| Compound | Symmetry | System | measured | Functional | Remark | Result |
|---|---|---|---|---|---|---|
| tetragonal VRe2Si2 | I4/mmm | - | - | r2SCAN | - | largest local moment 1.00 μ_B; saturation magnetisation μ_0M_s 0.17 T; absolute spin polarisation at the Fermi level 72 %; E(lowest non-FM order) − E(FM) 9 meV per magnetic atom |
| GeVSe | P4/nmm | no spin | - | r2SCAN | - | formation enthalpy -0.29 eV atom⁻¹ |
| rhombohedral BiSbBr6 | R3 | - | - | a fit to the RPA's screening (on r2SCAN's bands) | - | screening wavenumber 1.13 Å⁻¹ |
| Tl2WO4 | P-3m1 | - | Tl2WO4 (hexagonal): density = 7.854 g/cm³ | r2SCAN+rVV10 | - | crystallographic density Dx 8.11 g/cm³; decomposition energy (negative if stable) 12 meV/atom; crystal binding energy relative to isolated atoms 5.25 eV atom⁻¹ |
| Si–Si dimer with H3C on the left atom and Cl on the right | - | - | - | PBE | - | combined strain and steric hindrance energy 0.08 eV per dimer; ionisation energy 4.80 eV |
| tetragonal Lu5Ni2Sb | I4/mcm | - | - | r2SCAN | - | cell volume per atom 22.4 A^3/atom |
| tetragonal LaRuGe | P4/nmm | - | - | PBEsol | - | formation enthalpy -0.69 eV atom⁻¹ |
| tetragonal Pd8Ag2As | P4/mmm | carbon interstitial | - | r2SCAN | - | interstitial carbon binding energy -0.02 eV; volume change on inserting one C atom 8.2 Å^3; change in total cell magnetisation on addition of one carbon atom 0.00 μ_B |
| hexagonal Ni2Si | P-62m | - | Ni2Si (P63/mmc): volume = 10.22 Å³/atom (diffraction) | r2SCAN | - | cell volume per atom 10.7 A^3/atom |
| monoclinic KMn2O4 | C2/m | - | - | r2SCAN+U | - | formation enthalpy -1.99 eV atom⁻¹ |
| NaBaPtSb | F-43m | (210) surface | - | r2SCAN | - | surface energy γ 0.00 J/m² |
| tetragonal LaI2 | I4/mmm | - | - | r2SCAN+rVV10 | - | area-normalized exfoliation energy 16.5 meV/Å^2 |
| polycrystalline Cu containing 0.067% Zr (grain size 120 nm, Σ5(310) boundaries) | - | - | - | PBE activation and segregation energies in a Korhonen-type stress, solute and void model | - | log10 TTF (hours) 4.57 |
| Al2O3: the α-Al2O3(0001) surface with 2 F, 2 O and 2 H added, structure d105bb | - | - | - | Our DFT code (PBEsol) | - | energy referenced to the starting point -4.62 eV |
| tetragonal LaCu2P2 | I4/mmm | - | - | r2SCAN | - | net spin moment 0.00 μB/atom |
| Ti2CBi2 | R-3m | - | - | LDA | - | crystallographic density Dx 9.15 g/cm³; N(EF) 0.51 per eV per atom |
| trigonal AsTeI | P3m1 | - | - | vdW-DF3-opt2 | - | cell volume per atom 31.4 A^3/atom |
| tetragonal SrBe2N2 | I4/mcm | - | - | HSE06 | - | computed band-gap energy 3.13 eV |
| GaAlO3 | R-3 | - | - | r2SCAN | - | Eb (hydrogenic donor) 43.52 meV; effective Bohr radius of a hydrogenic donor 13.9 angstrom; ε_static (point-charge screening) 11.8 |
| cubic perovskite LiBaF3 (100) surface | - | - | - | r2SCAN+rVV10 | - | surface energy γ 0.94 J/m² |
| Cd-doped GaSe (10^17.55 cm⁻³) grown at 800 °C with an anion share of 1 | - | - | - | HSE06 defect and phase energies in mass action | - | log10 of the solid solubility limit in atoms/cm³ 16.98; thermodynamic supersaturation 0.222 eV |
| gamma-FeSi2 (110) surface | - | - | FeSi2 (Cmce): work function = 4.7 eV (film, ultraviolet photoelectron spectroscopy) | PBE | - | vacuum work function 4.72 eV |
| AlN: AlN with 1 C and 2 O added, and 2 N removed, in charge state −2, structure 4df0c4 | - | - | - | r2SCAN | - | energy referenced to the starting point -1.96 eV |
| cubic Pd2ZrGa | Fm-3m | - | - | r2SCAN | - | cell volume per atom 16.5 A^3/atom |
| BaIr2P2 | I4/mmm | (001) surface | - | r2SCAN+rVV10 | - | vacuum work function 1.87 eV |
| orthorhombic LaBSe3 (100) surface | Pna2_1 | same orientation, cut at a different position | - | r2SCAN+rVV10 | - | surface energy γ 0.90 J/m² |
| Bi2NF3 | P-4m2 | (100) surface | - | r2SCAN+rVV10 | perhaps lowered by a distortion | surface energy γ 0.36 J/m² |
| cubic Sc3AgO | Pm-3m | - | - | r2SCAN | - | cell volume per atom 16.9 A^3/atom |
| CuI with 10% CuBr, doped with 10^15.1 cm⁻³ S, grown at 200 °C with anion share 0.68 | - | - | - | VASP (PBEsol with hybrid band edges) | - | base-10 logarithm of the hole concentration per cm³ 18.38; acceptor ionization energy 0.354 eV; log10 of the number of compensating elementary charges per cm³ 16.75; log10 of the solid solubility limit in atoms/cm³ 16.55; thermodynamic supersaturation -0.0685 eV |
| monoclinic BiScGeTe4 | P2_1/m | - | - | r2SCAN | - | crystallographic density Dx 5.85 g/cm³; decomposition energy (negative if stable) 47 meV/atom; crystal binding energy relative to isolated atoms 3.34 eV atom⁻¹ |
| CaNi4Ga2 | P42/mnm | compare: mixture | - | LDA against the same mixture | - | energy above the competing phase assemblage in the local-density approximation 45 meV/atom |
| orthorhombic InNbTeO5(TeO3) | Pca2_1 | - | - | HSE06 | - | computed minimum direct band gap 3.97 eV |